Computed values

compound  space group  system  method  remark  result  lab value
tetragonal Ag2MgGeSe4  #121  -  PBEsol+D3  doubtful: it includes the strain energy of another functional's geometry  formation energy -0.36 eV/atom  -
rhombohedral WCl6 (tungsten hexachloride)  #148  at 4.5 GPa  PET-OMat-S+D3(BJ) (machine-learned potential)  -  volume 21.2 Å³/atom  WCl6 (R-3) at ambient pressure: volume 25.50 Å³/atom (diffraction)
tetragonal ordered PbS0.8Se0.2  #87  -  r2SCAN  -  bulk modulus 56 GPa  -
rhombohedral Ga4In3P3Sb4  #160  at 2 GPa  r2SCAN  -  volume 26.7 Å³/atom  -